Q: What does r2SCAN give for LiPdCuBe in P4/nmm?
A: The electron-phonon resistivity at 300 K is 7.1 uOhm cm.

Task: estimate the r2SCAN result for rhombohedral La5NS4 in #166.
Answer: electron-phonon resistivity at 300 K 28.3 uOhm cm

In the lab, BaSn3 (P63/mmc) shows a resistivity of 200 μΩ cm (single crystal, 300 K, four-probe).
Task: estimate the r2SCAN result for hexagonal intermetallic BaSn3 in #194.
Answer: electron-phonon resistivity at 300 K 41.4 uOhm cm

Q: What does r2SCAN give for trigonal intermetallic ZrTa2Tc2Os in #156?
A: The electron-phonon resistivity at 300 K is 4.5 uOhm cm.